DFT results

crystal  space group  case  functional  remark  result  experiment
TiNb2MoN4  P-3m1  -  rev-vdW-DF2  -  N(E) within ~0.2 eV of EF 0.403 states/eV per atom  -
TiTaNb2N4  P4/mmm  at 1.5 GPa  optB86b-vdW  -  N(E) within ~0.2 eV of EF 0.474 states/eV per atom  -
platinum nickel germanide (PtNiGe2)  #11  -  WC  -  N(E) within ~0.2 eV of EF 0.383 states/eV per atom  -
GeBiGaS4  #119  -  DFT-PBEsol  -  N(E) within ~0.2 eV of EF 0.164 states/eV per atom  -
lanthanum vanadium sulfide (LaVS4)  #10  -  PBE+D3(BJ)  -  N(E) within ~0.2 eV of EF 0.670 states/eV per atom; spin polarization P close to the Fermi level 88.33 %; maximum site-projected spin moment 1.651 Bohr magnetons  -
palladium rhenium selenide (PdReSe4)  #156  at p = 1.5 GPa  DFT (LDA)  -  N(E) within ~0.2 eV of EF 0.760 states/eV per atom; spin polarization P close to the Fermi level 43.85 %; maximum site-projected spin moment 0.664 Bohr magnetons  -
CsTiICl2  P4/mmm  -  DFT (r2SCAN)  -  N(E) within ~0.2 eV of EF 0.277 states/eV per atom; spin polarization P close to the Fermi level 100 %; maximum site-projected spin moment 1.548 Bohr magnetons  -
iridium nickel ruthenium silicide (IrNi2RuSi4)  #6  at p = 6 GPa  DFT-PBEsol  -  N(E) within ~0.2 eV of EF 0.323 states/eV per atom  -
calcium copper hydride (CaCuH3)  #221  -  DFT (r2SCAN)  -  N(E) within ~0.2 eV of EF 0.033 states/eV per atom  -
Ti2CuAl3  Cm  -0.75% biaxial strain in the (010) plane  DFT-PBE  -  N(E) within ~0.2 eV of EF 0.742 states/eV per atom  -
intermetallic W3Re  #10  +2% (001) biaxial strain  DFT-PBEsol  -  N(E) within ~0.2 eV of EF 0.730 states/eV per atom; mean carrier speed at the Fermi energy 5.927 10⁵ m/s; strain energy per atom 20.43 meV per atom; average in-plane stress (tensile positive) 10.66 GPa  -
NbN  P63mc  -  AM05  -  N(E) within ~0.2 eV of EF 0.294 states/eV per atom; mean carrier speed at the Fermi energy 3.243 10⁵ m/s  -
intermetallic TaNbCo4  #216  -  DFT-PBEsol  -  N(E) within ~0.2 eV of EF 1.502 states/eV per atom; spin polarization P close to the Fermi level -5.84 %  -
Al2NAs  #160  -  revPBE+D3(BJ)  -  N(E) within ~0.2 eV of EF 0.177 states/eV per atom; mean carrier speed at the Fermi energy 4.958 10⁵ m/s  -
Si3C2Sn  #156  +2.4% (0001) biaxial strain  DFT-PBE  -  N(E) within ~0.2 eV of EF 0.056 states/eV per atom; strain energy per atom 11.88 meV per atom; average in-plane stress (tensile positive) 4.911 GPa  -
iron  #225  -  SCAN  doubtful  N(E) within ~0.2 eV of EF 1.545 states/eV per atom; mean carrier speed at the Fermi energy 3.829 10⁵ m/s; Voigt–Reuss–Hill shear modulus 215.6 GPa; isotropic Young's modulus in the Voigt–Reuss–Hill (VRH) scheme 537.0 GPa; C11 510.4 GPa; C12 272.2 GPa  Fe (Im-3m): Young's modulus = 210 GPa (welded); Fe (α, Im-3m): shear modulus = 81.4 GPa
rock salt indium nitride  #225  -  DFT-PBEsol  doubtful  N(E) within ~0.2 eV of EF 0.023 states/eV per atom  -
intermetallic BaMg2Al2  #8  -  DFT-PBEsol  -  N(E) within ~0.2 eV of EF 0.534 states/eV per atom  -
simple cubic arsenic  -  -  DFT-PBE  -  N(E) within ~0.2 eV of EF 0.440 states/eV per atom  -
intermetallic NiCu3Al3  #8  under uniaxial strain of -2.25% in the [010] direction  rSCAN  -  N(E) within ~0.2 eV of EF 0.238 states/eV per atom  -
barium strontium bismuth antimonide (BaSrBi2Sb2)  #8  -  r²SCAN+D3(BJ)  -  N(E) within ~0.2 eV of EF 0.461 states/eV per atom  -
tetrataenite (NiFe)  -  -  DFT-PBEsol  -  N(E) within ~0.2 eV of EF 0.636 states/eV per atom; mean carrier speed at the Fermi energy 4.566 10⁵ m/s; spin polarization P close to the Fermi level -31.91 %; maximum site-projected spin moment 2.535 Bohr magnetons  Fe0.5Ni0.5 (alloy, Fm-3m): ordered moment = 2.54 μB (single crystal, for Fe, 300 K, disordered, neutron scattering)
magnesium tin antimonide (MgSnSb2)  #160  -  DFT-PBEsol  -  N(E) within ~0.2 eV of EF 0.163 states/eV per atom; mean carrier speed at the Fermi energy 3.646 10⁵ m/s  -
Be  P63/mmc  -0.8% biaxial strain in the (0001) plane  optB86b-vdW  -  N(E) within ~0.2 eV of EF 0.066 states/eV per atom; strain energy per atom 1.103 meV per atom; average in-plane stress (tensile positive) -2.741 GPa  -
GeSi4C4Sn  P3m1  -  DFT-PBEsol  -  N(E) within ~0.2 eV of EF 0.165 states/eV per atom  -
VSe2  -  sheet, on the lattice of VS2  DFT (LDA)  -  N(E) within ~0.2 eV of EF 0.746 states/eV per atom  -
CsCl-type MgAu  -  -  DFT-PBEsol  -  N(E) within ~0.2 eV of EF 0.271 states/eV per atom; mean carrier speed at the Fermi energy 13.05 10⁵ m/s; melting point 1353 K  melting point = 1423 K
intermetallic CrFeZn2  #123  -  DFT-PBEsol  not the ground state  N(E) within ~0.2 eV of EF 0.788 states/eV per atom; mean carrier speed at the Fermi energy 2.316 10⁵ m/s; spin polarization P close to the Fermi level -31.50 %; maximum site-projected spin moment 2.802 Bohr magnetons  -
zirconium nitride  #194  under uniaxial strain of +1% in the [0001] direction, other dimensions fixed  DFT (LDA)  -  N(E) within ~0.2 eV of EF 0.275 states/eV per atom  -
copper zinc oxide (Cu3ZnO4)  #25  -  vdW-DF-cx  -  N(E) within ~0.2 eV of EF 0.599 states/eV per atom  -
φ-AgIn2  #140  -0.8% (001) biaxial strain  DFT (r2SCAN)  doubtful: the k-mesh, or the interpolation on it, may be too coarse  N(E) within ~0.2 eV of EF 0.370 states/eV per atom; strain energy per atom 0.944 meV per atom; average in-plane stress (tensile positive) -0.914 GPa  -
intermetallic AgMo7  #229  -  SCAN  -  N(E) within ~0.2 eV of EF 0.809 states/eV per atom  -